compound & symmetry & case & experiment & theory & remark & maximum zone-center phonon frequency (no LO-TO splitting) [cm-1] \\
\hline
dinickel boride (Ni$_2$B) & I4/mcm & under 1.5 GPa pressure & - & PBEsol & without LO-TO splitting & 505 \\
InGa$_2$BAs$_3$P & Cm & - & - & r2SCAN & without LO-TO splitting & 612 \\
Hg1 Sc2 Se1 Te3 & P1 & keeping the HgAl2SeTe3 lattice & - & r2SCAN & without LO-TO splitting & 293 \\
Ni$_2$Cu$_2$Al & I4/mmm & -1% isotropic strain within the (001) plane & - & PET-OMat-S (machine-learned potential) & without LO-TO splitting & 332 \\
LiGaSbH & P3m1 & - & - & PBEsol & without LO-TO splitting & 1578 \\
M-YTaO4 & C2/c & +1% uniaxial strain along [100] & unstrained YTaO4 (C2/c): highest zone-centre phonon 825 cm⁻¹ (powder, Raman at room temperature) & HSE06 & without LO-TO splitting & 827 \\
CdHgSTe & Pmm2 & +1.6% isotropic strain within the (001) plane & - & PBEsol & without LO-TO splitting & 257 \\
Pt2Pd2Mg & Immm & on the lattice of Pt2Pd2Zn & - & r2SCAN & without LO-TO splitting & 299 \\
CsRbLi$_2$S$_2$ & P4mm & - & - & SG4 & without LO-TO splitting & 391 \\
CdZn$_4$S$_3$Te$_2$ & R3m & - & - & PET-OMAD-S (machine-learned potential) & without LO-TO splitting & 325 \\
MgMnTeO6 & P312 & - & - & SevenNet-l3i5 (machine-learned potential) & not the ground state; without LO-TO splitting & 641 \\
Hf8CN & Fm-3m & - & - & SevenNet-l3i5 (machine-learned potential) & without LO-TO splitting & 509 \\